Compound & Symmetry & System & Method & Remark & Result & lab value \\
\hline
Al7P4As3 & R3m, #160 & - & DFT-PBE & - & volume 22.0 Å³/atom & - \\
ZnInAlO4 & Imma & - & DFT-PBEsol & - & volume 11.1 Å³/atom & - \\
MoHfBaO6 & F-43m, #216 & - & DFT-PBE & doubtful & hole mass (harmonic mean over directions) 1.617 m_e & - \\
ordered CdS0.8Te0.2 & R3m, #160 & -0.75% uniaxial strain along [0001] & DFT-PBEsol & - & volume 26.4 Å³/atom & - \\
Bi2Te3 & - & sheet & DFT-PBE & - & energy of formation -0.23 eV/atom & - \\
ordered W0.25Mo0.75N & P3m1, #156 & +1.6% biaxial strain in the (0001) plane, other dimensions held & DFT (LDA) & - & mean distance to the nearest neighbour 2.152 Å; shortest distance from W to its first shell of neighbours 2.125 Å; longest distance from W to its first shell of neighbours 2.199 Å & - \\
Y2GeSiO7 & Cm & - & MACE-MPA-0+D3(BJ) (machine-learned potential) & - & lowest optical phonon at the zone centre (negative if imaginary) 95.62 cm⁻¹ & - \\
AuCu3-type YIn3 & Pm-3m & - & DFT-PBEsol & - & volume 23.9 Å³/atom & volume 24.33 Å³/atom (diffraction) \\
V2K3F9 & P-62c, #190 & - & PBE+U & - & volume 16.4 Å³/atom & - \\
AgNaO & I4/mmm, #139 & - & HSE06@PBE & - & calculated band gap 2.37 eV & - \\
ordered Mg0.5Cd0.5Se & P3m1, #156 & +1.5% biaxial strain in the (11-20) plane & PET-OMat-S (machine-learned potential) & - & energy relative to the unstrained cell 2.691 meV/atom; mean in-plane stress, positive in tension 1.026 GPa & - \\
ordered WS1.5Se0.5 & Pmm2, #25 & +2% uniaxial strain along [001] & r²SCAN+rVV10 & - & calculated band gap 0.94 eV & - \\
InNaK2As2 & Ibam, #72 & - & DFT-PBE & without LO-TO splitting & top optical phonon 197 cm-1 & - \\
ordered Sn0.5Ge0.5O2 & P321, #150 & - & DFT-r2SCAN & - & mean electron mass 0.44 m_e & - \\
SnGeC3 & Cm, #8 & - & vdW-DF-cx & - & density of states within about 0.2 eV of the Fermi level 0.051 states/eV per atom & - \\
TiAlLuO5 & Amm2, #38 & at 6 GPa & DFT-r2SCAN & - & lattice constant a 9.937 Å; lattice constant b 3.770 Å; lattice constant c 10.06 Å; density 5.810 g/cm³; mean distance to the nearest neighbour 1.909 Å; mean distance from the Ti site to its 6 nearest neighbours 1.994 Å & - \\